When Ga$_2$NP (R3m) is calculated with PET-OMAD-S (machine-learned potential), the V/N is 15.5 Å³/atom.

When PbCaTi$_2$O$_6$ (R3m) is calculated with PBEsol, the computed E$_g$ is 2.43 eV.

When SiGe$_2$C (P-6m2) is calculated with PET-OMAD-S (machine-learned potential) (remark: without LO-TO splitting), the top zone-centre optical mode is 818 cm⁻¹.

When TiCrN$_2$ (P4/mmm) ((110)-plane biaxial strain: -2.4%) is calculated with optB86b-vdW, the net spin moment is 0.58 μB/atom.

When Co$_9$PtNi$_2$ (P4/mmm) ((001)-plane biaxial strain: +4.5%) is calculated with PBEsol, the ε$_{zz}$ (z normal to the (001) plane) is -5.618 %.

When hcp cobalt metal (P6$_3$/mmc) is calculated with PET-OMat-S (machine-learned potential), the bulk modulus B is 151 GPa. In experiments on it, the bulk modulus is 181.5 GPa.

When antimony(III) iodide (P6$_3$) is calculated with rev-vdW-DF2, the directionally averaged hole effective mass (harmonic mean) is 3.402 m_0.

When Rb$_2$KFeF$_6$ (Fm-3m) is calculated with PBE+U, the V/N is 18.4 Å³/atom. Measurements on Rb2KFeF6 (Fm-3m) find a volume of 17.44 Å³/atom (293 K, diffraction).

When wurtzite mercury(II) selenide is calculated with PBE (remark: doubtful), the G$_{Hill}$ is 12.40 GPa, the Hill-averaged Young's modulus is 33.88 GPa, the stiffness matrix element C11 is 59.68 GPa, the stiffness matrix element C12 is 38.73 GPa, the stiffness matrix element C13 is 27.94 GPa and the stiffness matrix element C33 is 71.46 GPa. As measured, HgSe (F-43m) has a shear modulus of 14.8 GPa (isotropic average of measured elastic constants).

When TaSi3Ge4 (P-43m) is calculated with LDA, the density of states within about 0.2 eV of the Fermi energy is 0.451 states/eV per atom.

We ran rev-vdW-DF2 on h-BN (P63/mmc) (+3% biaxial strain in the (0001) plane) and found that its V/N is 9.6 Å³/atom. Experiment gives unstrained BN (P63/mmc) a volume of 9.04 Å³/atom (diffraction).

When NbMoPt$_6$ (P-6m2) (uniaxially strained by -2% along [0001]) is calculated with optB88-vdW, the density of states within about 0.2 eV of the Fermi energy is 0.653 states/eV per atom, the strain energy per atom is 6.573 meV per atom and the uniaxial stress (tension positive) is -6.467 GPa.

We ran PBEsol on Cu2InGaO4 (P-3m1) (-2.4% uniaxial strain along [1-100]) and found that its computed lowest direct bandgap is 0.980 eV.

We ran mBJ on Sr$_3$PbO (Pm-3m) (using the Ba$_3$PbO cell parameters) and found that its computed E$_g$ is 0.24 eV.

When SrBaZr2O6 (P4/mmm) (+1.5% uniaxial strain along [100]) is calculated with PBEsol, the V/N is 14.5 Å³/atom.

When MoWO5 (Amm2) is calculated with PBEsol, the density of states within about 0.2 eV of the Fermi energy is 0.326 states/eV per atom.

We ran r²SCAN+D3(BJ)-ATM on HfPtS2Se2 (P2/m) and found that its heat of formation is -1.04 eV per atom.

When α-Ti$_3$C$_2$Si ((0001)-plane biaxial strain: +3%) is calculated with PBE, the lattice parameter along the a axis is 3.165 Å, the unit-cell parameter c is 17.45 Å, the density ρ is 4.294 g/cm³, the average nearest-neighbor distance is 2.238 Å, the minimum distance from Ti to its nearest neighbors is 2.121 Å and the largest Ti–ligand distance in the first coordination shell is 2.225 Å. As measured, unstrained Ti3C2Si (P63/mmc) has a = 3.06, c = 17.69 Å and a density of 4.52 g/cm³ (theoretical (X-ray) density).

We ran PBE on ordered Mg$_{0.5}$Cd$_{0.5}$Se (P3m1) and found that its lattice parameter along the a axis is 4.321 Å, its unit-cell parameter c is 7.013 Å, its density ρ is 4.315 g/cm³ and its average nearest-neighbor distance is 2.622 Å.

When beta-indium(II) selenide is calculated with PBEsol+D3(BJ), the computed E$_g$ is 0.42 eV. In experiments on it, the band gap is 1.34 eV (as the energy of the lowest free exciton, at 17 K, by optical absorption, on a single crystal).

We ran PBEsol on tetragonal Ce₂TiAlO₆ (P4/mmm, no. 123) and found that its heat of formation is -3.22 eV per atom.

We ran PBEsol on ordered In$_{0.25}$Ga$_{0.75}$As (Amm2) and found that its lattice parameter along the a axis is 4.079 Å, its lattice constant b is 8.174 Å, its unit-cell parameter c is 11.56 Å, its density ρ is 5.374 g/cm³ and its average nearest-neighbor distance is 2.475 Å.

We ran PBEsol on Co2FeTl (Fm-3m) (remark: doubtful) and found that its density of states within about 0.2 eV of the Fermi energy is 0.403 states/eV per atom and its spin polarization near E$_F$ is 3.91 %.

We ran HSE06 on NaO$_3$Cl (P2$_1$/m) and found that its computed lowest direct bandgap is 6.889 eV.

We ran PET-OMat-S (machine-learned potential) on Zr$_6$FeTe$_2$ (P-62m) ((0001)-plane biaxial strain: -1.5%) and found that its V/N is 21.1 Å³/atom.

When PbZrO$_2$Se (P4/mmm) is calculated with PBE, the heat of formation is -1.85 eV per atom.

We ran LDA on layered Li$_2$MnO$_3$ (C2/m) (+1.6% [010] uniaxial strain, lateral dimensions fixed) (remark: doubtful) and found that its electron effective mass is 3.88 m_0.

We ran PBE0@PBE on LaLuAl2O6 (R32) (remark: doubtful) and found that its computed E$_g$ is 7.79 eV.

We ran PBEsol on MgZnSnO$_4$ (Imma) (biaxially strained by +3% in the (001) plane, cell otherwise fixed) (remark: doubtful) and found that its directionally averaged hole effective mass (harmonic mean) is 1.596 m_0.

When pyrite-type HAlO$_2$ (+2.4% [001] uniaxial strain, lateral dimensions fixed) is calculated with HSE06@PBE, the computed lowest direct bandgap is 7.062 eV.

We ran MACE-MPA-0+D3(BJ) (machine-learned potential) on ScInGa$_2$O$_6$ (R3) and found that its V/N is 11.0 Å³/atom.

We ran PBEsol on Mg$_2$ZnO$_3$ (Immm) ((010)-plane biaxial strain: -2.4%) and found that its V/N is 9.2 Å³/atom.